{"compound": "lithium peroxide", "space_group": "#136", "method": "DFT-PBEsol", "remark": "without LO-TO splitting", "highest zone-center phonon [cm⁻¹]": 884, "measured": "LiO (P63/mmc): highest zone-centre phonon = 790 cm⁻¹ (powder, Raman)"}
{"compound": "B6AsP3Sb2", "space_group": "#1", "method": "DFT-PBEsol", "formation energy [eV per atom]": -0.04}
{"compound": "AgAu5Zn4", "space_group": "#12", "method": "DFT-PBEsol", "volume [Å³ per atom]": 15.7}
{"compound": "Ti2Se3", "space_group": "#167", "system": "+1% (0001) biaxial strain", "method": "GFN1-xTB (tight binding)", "calculated band gap [eV]": 0.00}